Calculated properties

With r²SCAN, we obtain for hexagonal La1 O3 Tl1 (P63/mmc, #194) a volume per atom of 16.5 Å^3/atom. Calculations on rhombohedral C4 Hf1 Si3 (R3m, #160) with GFN1-xTB (tight binding) yield a volume per atom of 12.5 Å^3/atom. With vdW-DF2, we obtain for hexagonal Pt1 Ru2 (P-62m, #189) a volume per atom of 15.7 Å^3/atom. Calculations on orthorhombic Ni5 V1 (Cmmm, #65) with GGA-PBEsol yield a volume per atom of 10.6 Å^3/atom. Calculations on cubic Pd1 Pt1 Y2 (Fm-3m, #225) with MS2 yield a volume per atom of 21.0 Å^3/atom. Calculations on Zr2PtPd (Amm2) with MACE-MPA-0 (machine-learned potential) yield a volume per atom of 19.3 Å^3/atom. Calculations on monoclinic Au1 S2 Sb1 (Cm, #8) with r2SCAN+D3(BJ) yield a volume per atom of 23.2 Å^3/atom. Calculations on orthorhombic bismuth trioxide (Fdd2, #43) with r²SCAN (remark: doubtful: it relaxed to a cell whose proportions differ from the given one's by over 8%) yield a volume per atom of 24.4 Å^3/atom. As measured, Bi2O3 (P-421c) has a volume of 16.88 Å³/atom (diffraction). With BEEF-vdW, we obtain for monoclinic Cd1 Pb1 Se4 Sn2 (P2/m, #10) a volume per atom of 28.3 Å^3/atom. With TM, we obtain for NiCuIn4 (P4/mmm) a volume per atom of 19.6 Å^3/atom. With HSE06, we obtain for tetragonal Ag1 Ca2 O4 Sc1 (P4/mmm, #123) a volume per atom of 16.2 Å^3/atom. Calculations on trigonal Al1 B1 N2 (P3m1, #156) (2 GPa) with PBEsol+D3 yield a volume per atom of 8.1 Å^3/atom. Calculations on Ti3Mo (P4/nmm) with EAM (force field) yield a volume per atom of 17.0 Å^3/atom. With LDA, we obtain for orthorhombic Al1 In3 Sb4 (Amm2, #38) a volume per atom of 32.3 Å^3/atom. With GGA-PBEsol, we obtain for tetragonal As1 In2 N1 (P4/mmm, #123) (8 GPa) a volume per atom of 16.7 Å^3/atom. With SevenNet-0 (machine-learned potential), we obtain for cubic barium aluminum tantalate (Fm-3m, #225) (2 GPa) a volume per atom of 12.9 Å^3/atom. With rev-vdW-DF2, we obtain for trigonal S2 Se1 Te1 Zr2 (P3m1, #156) a volume per atom of 25.3 Å^3/atom. Calculations on rhombohedral H1 In1 S2 (R3m, #160) with PBEsol+D3(BJ) yield a volume per atom of 19.4 Å^3/atom. Calculations on cubic Fe1 V4 W3 (Im-3m, #229) with HISS yield a volume per atom of 13.7 Å^3/atom. Calculations on monoclinic Ca2 Mg1 N2 (C2/m, #12) with HSE06 yield a volume per atom of 17.5 Å^3/atom. With PET-MAD-S 1.6 (machine-learned potential), we obtain for MoZr3Nb2N6 (P-6m2) a volume per atom of 11.1 Å^3/atom. Calculations on orthorhombic germanium oxide (Ibam, #72) with r2SCAN+D3(BJ) yield a volume per atom of 14.3 Å^3/atom. When GeO2 (P42/mnm) is measured, the volume is 9.26 Å³/atom (diffraction). With GGA-PBEsol, we obtain for W2IrCo (P4/mmm) a volume per atom of 13.8 Å^3/atom. Calculations on rhombohedral GST-124 (R3m, #160) (-1% (0001) biaxial strain) with rev-vdW-DF2 yield a volume per atom of 31.3 Å^3/atom.